DFT results

Within r2SCAN, the (101) surface of Rh2InSi [Pnma] is found to have a workfunction of 4.4 eV.

Within r2SCAN, the (001) surface of La2Mn3IrSi4 [P-4m2] is found to have a surface formation energy of 1.5 J/m^2.

sodium hexafluorophosphate [Fm3̄m] was studied in r2SCAN+rVV10, where its formation enthalpy equals -3.0 eV per atom.

KCo₂Se₃ [Cmcm] was studied in r2SCAN, where its K0 equals 21 GPa.

Within HSE06, hexagonal InGaO₃ is found to have an atomic volume of 11 Å³ per atom. Measurements on it find a volume of 11.42 Å³/atom (diffraction).

Within r2SCAN, BaBe₂Si₂O₇ [Pmn2₁] is found to have an atomic volume of 11 Å³ per atom. Experiment gives it a volume of 11.16 Å³/atom (293 K, diffraction).

MgFeIr [Imma] was studied in r2SCAN, where its formation enthalpy equals -0.2 eV per atom.

C₂ONCl [P1̄] was studied in rev-vdW-DF2, where its atomic volume equals 18 Å³ per atom.

TlSe-type thallium indium diselenide was studied in r2SCAN+rVV10, where its atomic volume equals 28 Å³ per atom. In the lab, TlInSe2 (I4/mcm) shows a volume of 27.77 Å³/atom (diffraction).

BaMg₂P₂ [P3̄m1] was studied in AFQMC on cohesion (against r2SCAN+rVV10), where its ΔE_coh (AFQMC − DFT) equals -0.16 eV per atom.

Within r2SCAN+rVV10, bismuth oxysulfide(010) surface [Pnnm] is found to have a surface formation energy of 0.7 J/m^2.

Within r2SCAN+rVV10, anti-Ruddlesden-Popper Ba₄Sb₂O(001) surface [I4/mmm] is found to have an ionization potential of 3.1 eV.